At the PBEsol+D3(BJ) level, Ba4Tl3InBi2As2 [Cm] (remark: doubtful: it includes the strain energy of another functional's geometry) shows a formation energy referenced to the Cm phases of Ba4Tl3InAs4 and Ba4Tl3InBi4 of 14.07 meV/atom. At the HSE06 hybrid DFT level, hcp Ag [P6_3/mmc] ((11-20) in-plane biaxial strain of -2%) shows a volume of 17.5 Å³/atom. Experimentally, unstrained Ag (P63/mmc) has a volume of 17.81 Å³/atom (diffraction). At the DFT (PBEsol) level, HfTiCo2W2 [Imm2] (remark: without LO-TO splitting) shows a highest phonon wavenumber at q = 0 (without LO–TO splitting) of 316 cm⁻¹. According to TASK, In3GaSb4 [R-3m] has a mean density of states in a window of roughly ±0.2 eV centred on EF of 0.546 states/eV per atom. At the r2SCAN meta-GGA level, HfNi2Si2 [I4/mmm] (+2% [001] uniaxial strain, lateral dimensions fixed) shows a mean nearest-neighbor separation of 2.387 Å, a minimum first-shell distance around Hf of 2.879 Å and a maximum first-shell bond length around hafnium of 3.080 Å. According to MACE-MPA-0 (machine-learned potential), RuRh2Ag [P4/mmm] has a formation energy of 0.13 eV/atom. At the r2SCAN meta-GGA level, BaTiP2S8 [P-3] ((0001) in-plane biaxial strain of +1.5%) shows an elastic strain energy of 2.662 meV/atom and an average in-plane stress (tensile positive) of 1.258 GPa. At the DFT (PBEsol) level, NaH [P63/mmc] shows a computed Eg of 2.25 eV. According to rVV10, GePTe3 [R-3] (+3% (0001) biaxial strain, out-of-plane dimension fixed) has a frequency of the lowest Γ-point optical mode (negative values denote imaginary frequencies) of 35.09 cm⁻¹. According to DFT (PBEsol), Hf2CrN3 [Immm] has a mean density of states in a window of roughly ±0.2 eV centred on EF of 0.301 states/eV per atom, a spin polarisation in the vicinity of the Fermi level of -25.10 % and a maximum site-projected spin moment of 2.124 μ_B. According to DSH, PbCd3Se3S [Cm] has a computed Eg of 2.38 eV. At the r2SCAN meta-GGA level, Pd3In [P6_3/mmc] shows a mean density of states in a window of roughly ±0.2 eV centred on EF of 0.663 states/eV per atom.